Simulation summary

Compound; Symmetry; Case; Method; Remark; Result; experiment
CaMoMnP₂; I4̄m2; -; r2SCAN meta-GGA; doubtful: it relaxed to a cell whose proportions differ from the given one's by over 8%; volume 17.8 A^3/atom; -
TiAu₄; I4/m; +1.5% uniaxial strain along [100]; r2SCAN meta-GGA; -; calculated electronic band gap 0.00 eV; -
Li₄HfS₄; I4̄2m; -; DFT-LDA; -; volume 20.4 A^3/atom; -
Rb₃SbSeTe₃; R3m; -; GGA-PBEsol; doubtful; "average high-frequency dielectric constant 5.858; direction-averaged n(0) 2.420"; -
Mg₃Y₃Au₂Cu; P6̄2m; -; DFT-LDA; doubtful: it includes the strain energy of another functional's geometry; formation energy -0.54 eV atom⁻¹; -
tungstenite (WS₂); P6₃/mmc; -; DD-RSH-CAM; -; calculated electronic band gap 1.71 eV; band gap 1.4 eV (layered van der Waals crystal, 300 K, ionic liquid-gated ambipolar transistor transfer curves)
Mg₂Ga₂S₅; P3̄m1; -1% biaxial strain in the (0001) plane; HSE06+D3; -; "a-axis lattice constant 3.650 Å; c-axis length 15.38 Å; crystal density 3.261 g/cm³; average nearest-neighbor distance ⟨dNN⟩ 2.329 Å; min. Mg–1NN distance 2.500 Å; maximum first-shell bond length around magnesium 2.591 Å"; -
PbHfS₃; R3c; -2.4% biaxial strain in the (0001) plane; r2SCAN meta-GGA; -; volume 23.3 A^3/atom; unstrained PbHfS3 (Pnma): volume 23.40 Å³/atom (diffraction)
UIrSi; Pnma; +1.5% biaxial strain in the (001) plane; r2SCAN meta-GGA; -; net magnetization 0.63 μB/atom; -
Sr4CaZn; P4/mmm; -3.6% biaxial strain in the (001) plane; HSE06 hybrid DFT; -; calculated electronic band gap 0.00 eV; -
Hf3RuRh2; P4/mmm; at 12 GPa; r2SCAN meta-GGA; -; "a-axis lattice constant 3.212 Å; c-axis length 9.370 Å; crystal density 14.47 g/cm³; average nearest-neighbor distance ⟨dNN⟩ 2.753 Å; min. Ru–1NN distance 2.757 Å; maximum first-shell bond length around ruthenium 2.757 Å"; -
Zr₅GaGe₂; I4/mcm; -; r2SCAN meta-GGA; -; electronic density of states near the Fermi level (within about 0.4 eV) 0.813 states/eV per atom; -
stibnite Sb₂S₃; Pnma; +0.75% shear strain between [001] and [010]; HSE06+D3; -; "average nearest-neighbor distance ⟨dNN⟩ 2.485 Å; min. Sb–1NN distance 2.447 Å; maximum first-shell bond length around antimony 2.825 Å"; -
ZrFeSi; P4/nmm; -; HISS; -; volume 15.1 A^3/atom; -
VW3Se7Te; P3m1; -; r²SCAN+D3(BJ); -; "electronic density of states near the Fermi level (within about 0.4 eV) 0.088 states/eV per atom; spin polarization near the Fermi level -33.40 %; arithmetic mean of the Voigt and Reuss shear moduli 34.32 GPa; modulus of elasticity (Hill average) 83.63 GPa; c11 178.2 GPa; c12 43.20 GPa"; -
In4GaP5; I-4; -; DFT-LDA; -; "polycrystalline shear wave velocity 2.806 km/s; ΘD (elastic) 324.0 K"; -
SnMoS₄; Cm; -; r²SCAN+rVV10; -; formation energy -0.46 eV atom⁻¹; -
SrAgSn; P-6m2; -; DFT-LDA; -; calculated electronic band gap 0.00 eV; -
CrPt; Pmma; -1% biaxial strain in the (001) plane; SevenNet-l3i5 (machine-learned potential); -; "E(ε) − E(0) 3.679 meV/atom; avg. in-plane stress (+ = tension) -4.357 GPa"; -
InGa₂Al₃P₆; P3m1; -; GGA-PBEsol; doubtful; "average high-frequency dielectric constant 9.458; direction-averaged n(0) 3.075"; -
GaAl₆NP₆; Cm; -; r2SCAN meta-GGA; -; reciprocal of the direction-averaged inverse hole effective mass 0.446 m_0; -
MnFe₂MgN; P4/mmm; +2% biaxial strain in the (001) plane, other dimensions held; LDA+SOC; -; "electronic density of states near the Fermi level (within about 0.2 eV) 0.931 states/eV per atom; largest single-site spin moment (m_max) 1.360 μ_B; largest orbital moment magnitude on any atom 0.036 μ_B"; -
ScAl6GaN8; P3m1; -; HSE06 hybrid DFT; -; "calculated direct band gap 4.327 eV; 50th-percentile optical transition energy 9.741 eV"; -
KAuCdS₂; P2/c; +1% uniaxial strain along [100]; PBEsol+D3(BJ); -; calculated direct band gap 2.349 eV; -